Computed values

According to r2SCAN+U, TiFeBiCaO6 [No. 146] has a shear modulus G of 67 GPa and an E of 173 GPa.
At the Boltzmann equation in r2SCAN level, GaPtTa [No. 216] (temperature: 300) shows a κl,avg at T = 300 K (r²SCAN) of 30.4 W/(m·K), a minimum over directions of the lattice thermal conductivity κl at 300 K from r2SCAN Boltzmann transport of 30.41 W/(m·K), a lattice thermal conductivity anisotropy ratio κ_max/κ_min at 300 K (BTE, r2SCAN) of 1.00, an average phonon linewidth-to-frequency ratio at 300 K from the Boltzmann transport equation with r2SCAN of 0.26 % and a relative coherence contribution to the lattice thermal conductivity at 300 K (BTE, r2SCAN) of 0.61 %.
According to r²SCAN, HfAlGaZnN4 [No. 82] (temperature: 300) has a largest principal value of the r2SCAN BTE lattice thermal conductivity tensor at 300 K of 31.92 W/(m·K), an isotope-pure κph at T = 300 K, averaged over directions (BTE, r2SCAN) of 32.01 W/(m·K), a τ_4ph⁻¹/τ_tot⁻¹ for heat-carrying modes (r2SCAN-BTE, T = 300 K) of 2.3 %, a Λ at κ_cum/κL = 0.5 (r2SCAN phonon BTE, 300 K) of 191.8 nm, a phononic thermal conductivity κph parallel to the crystallographic a axis at 300 K from the BTE at the r2SCAN level of 31.92 W/(m·K) and a r2SCAN lattice thermal conductivity κL in the b direction at 300 K from the phonon Boltzmann equation of 31.92 W/(m·K).
According to r2SCAN+rVV10, the BeCd4Se5(210) surface [No. 82] has an E_vac − E_VBM of 6.00 eV.
At the r2SCAN+rVV10 level, BiSr2F2 [No. 139] shows a crystallographic density Dx of 5.99 g/cm^3, a ΔE vs. competing phases of -9 meV atom⁻¹, an energy of cohesion of 4.64 eV per atom and a density of states at the Fermi energy of 0.14 per eV per atom.
At the r2SCAN+rVV10 level, AgK4Te3 [No. 140] shows a ΔEf of -1.00 eV per atom.
At the r²SCAN level, Ti3WO [P4/mmm] (remark: the magnetic order is undecided) shows a maximum atomic magnetic moment μ_max of 0.44 μ_B, a μ_0M_s of 0.00 T, an abs(P(EF)) of 0.00 % and a FM stabilisation energy against the most favourable competing order of -4 meV per magnetic atom.
According to r²SCAN, the Ta3TlO8F2(010) surface [No. 65] has a surface energy of 1.48 J/m2.
At the r2SCAN+rVV10 level, Sn5Se7 [No. 12] shows a ΔEf of -0.43 eV per atom.
At the Boltzmann equation in r2SCAN+rVV10 level, VTe4 [No. 124] shows a proportion of κ_lat due to interband phonon tunnelling at 300 K (r2SCAN with vdW interactions) of 2.00 %, a lattice thermal conductivity anisotropy ratio κ_max/κ_min at 300 K (BTE, r2SCAN) of 2.06 and a mean phonon Γ/ω (r2SCAN+vdW, 300 K) of 0.9 %.
According to r2SCAN+rVV10, TaRb2CsTe4 [No. 62] has a calculated band-gap energy of 1.79 eV.
At the r2SCAN+U level, Ti3Bi4O12 [No. 7] shows an ω_max(Γ) without LO-TO splitting of 848 cm^-1, a fraction of the total IR intensity in the strongest line of 15 %, an IR intensity of the strongest mode of 4570 km/mol per formula unit, a total IR intensity per unit volume of 123.09 km/mol per Å³ and a frequency of the most intense IR-active mode of 245 cm^-1.
At the PBEsol+DMFT at 600 K with no U on the anions level, WTi2Fe5O12 [No. 1] (double counting: following, bands: pbesol, kelvin: 600, wavelength: 633) shows a paramagnetic-phase gap from DMFT optics of 1.4 eV, a R(633 nm) from DMFT of 19 %, an optical absorption coefficient α at λ = 633 nm (DMFT) of 5.3 per μm, an E(α = 5 μm⁻¹) in DMFT (insulator) of 1.9 eV and a DMFT solar absorptance of an insulating film 200 nm thick of 44 %.
According to r2SCAN+rVV10, SnO [No. 31] has a volume of 19.0 Å³ per atom. When SnO (P4/nmm) is measured, the volume is 17.46 Å³/atom (diffraction).
At the r²SCAN level, Ga5Lu3O12 [No. 230] shows a crystallographic density Dx of 7.85 g/cm^3, a ΔE vs. competing phases of -24 meV atom⁻¹ and an energy of cohesion of 5.85 eV per atom.
At the r2SCAN+rVV10 level, the InGeTe2(110) surface [No. 14] shows an E_vac − E_VBM of 4.36 eV.